Simulation summary

Within PET-OMat-S (machine-learned potential), Ga4N2PAs (Cm) is found to have a cell volume per atom of 16.7 Å^3/atom.
carbon diselenide (Pnma) (at 4 gigapascals) was studied in CHGNet 0.3.0+D3(BJ) (machine-learned potential) (remark: doubtful: it relaxed to a cell whose proportions differ from the given one's by over 8%), where its cell volume per atom equals 21.9 Å^3/atom.
La2NiCuSi4 (lanthanum nickel copper silicide) (Amm2) (-2.4% equibiaxial strain in (001)) was studied in DFT-r2SCAN, where its cell volume per atom equals 17.8 Å^3/atom.
Within PET-OMat-S (machine-learned potential), the V-Pt compound V5Pt (C2/m) is found to have a cell volume per atom of 13.7 Å^3/atom.
Cd4OTe3 (P3m1) was studied in DFT-HSE06, where its cell volume per atom equals 30.4 Å^3/atom.
the Ag-Al compound AgAl4 (R-3m) (-3.6% uniaxial deformation along [1-100]) was studied in DFT-PBEsol, where its cell volume per atom equals 16.0 Å^3/atom.
TiSn3O8 (titanium tin oxide) (Immm) was studied in MACE-MPA-0 (machine-learned potential), where its cell volume per atom equals 12.1 Å^3/atom.
HfW2S5Te (Cm) was studied in PET-MAD-S 1.6+D3(BJ) (machine-learned potential), where its cell volume per atom equals 20.8 Å^3/atom.
the Mg-Ga compound MgGa3 (Pm-3m) was studied in PET-OMat-S (machine-learned potential), where its cell volume per atom equals 18.9 Å^3/atom.
Within DFT-HSE06, VCu3 (Pmmn) is found to have a cell volume per atom of 12.1 Å^3/atom.
Within DFT-PBEsol, Ti5NbC2 (titanium niobium carbide) (Pm) is found to have a cell volume per atom of 14.3 Å^3/atom.
Within MACE-MPA-0 (machine-learned potential), VSe (P63/mmc) (+2.4% biaxial strain in the (10-10) plane) (remark: not the ground state) is found to have a cell volume per atom of 18.1 Å^3/atom. As measured, unstrained VSe (P63/mmc) has a volume of 16.59 Å³/atom (diffraction).
BaSrSi4 (P2/m) was studied in DFT-PBEsol, where its cell volume per atom equals 23.8 Å^3/atom.
ordered Ga0.75Al0.25P0.25Sb0.75 (R3m) was studied in DFT-r2SCAN, where its cell volume per atom equals 26.8 Å^3/atom.
Within DFT-r2SCAN, BiAg2AsSe4 (Imma) (at 1 gigapascals) is found to have a cell volume per atom of 22.9 Å^3/atom.
Within r2SCAN+rVV10, B2NAs (P3m1) is found to have a cell volume per atom of 12.0 Å^3/atom.
Within vdW-DF, CaZn3O4 (calcium zinc oxide) (P1) is found to have a cell volume per atom of 14.1 Å^3/atom.
Ag2BaSiSe2Te2 (Fmm2) was studied in DFT-HSE06, where its cell volume per atom equals 29.4 Å^3/atom.
Within PET-MAD-S 1.6 (machine-learned potential), platinum (R-3m) (-1% equibiaxial strain in (0001)) is found to have a cell volume per atom of 15.4 Å^3/atom. Experimentally, unstrained Pt (Fm-3m) has a volume of 15.09 Å³/atom (diffraction).
calcium iridate (P6322) (at 4 gigapascals) was studied in DFT-r2SCAN, where its cell volume per atom equals 13.1 Å^3/atom. Experimentally, CaIrO3 (Cmcm) at ambient pressure has a volume of 11.31 Å³/atom (205 K, diffraction).
Cu2CdGeTe4 (I-42m) (+2.4% biaxial strain in the (001) plane) was studied in PET-OMAD-S (machine-learned potential), where its cell volume per atom equals 28.5 Å^3/atom.
Within DFT-r2SCAN, Sc2BiSbO6 (R3) is found to have a cell volume per atom of 14.5 Å^3/atom.
Within DFT-PBEsol, strontium orthogermanate (Fddd) is found to have a cell volume per atom of 15.9 Å^3/atom.
SrCu2O2 (strontium copper oxide) (I41/amd) (-2% equibiaxial strain in (100)) was studied in rigid-ion Morse (force field), where its cell volume per atom equals 13.3 Å^3/atom.